| formula | space group | system | method | computed minimum direct band gap [eV] | measured |
|---|---|---|---|---|---|
| Rb2PdF6 (111) | Fm-3m, no. 225 | 19.8 Å film | sX-LDA | 5.223 | - |
| MgZn3S4 (010) | Cm, no. 8 | 5.8 Å film | HISS | 4.445 | Zn0.75Mg0.25S (alloy, P63mc): band gap 3.95 eV (film, 300 K, optical transmission) |
| Cd5S2Se3 (100) | Imm2, no. 44 | 6.3 Å film | LDA | 1.486 | - |
| Cd4ZnS5 | R3m | - | r²SCAN+D4+SOC | 1.593 | - |
| InGaSSe (100) | Pmn21, no. 31 | 7.8 Å film | HISS | 1.935 | - |
| RbSrCl3 (001) | Pnma, no. 62 | 7.6 Å film | SOGGA | 4.564 | - |
| Cs2Ga2As2O | - | film, in (110) orientation,, about 8 Å thick (on the ordered crystal's own axes) | HSE06 | 2.104 | - |
| ZrGeO4 | I41/amd | - | HSE06 | 6.367 | - |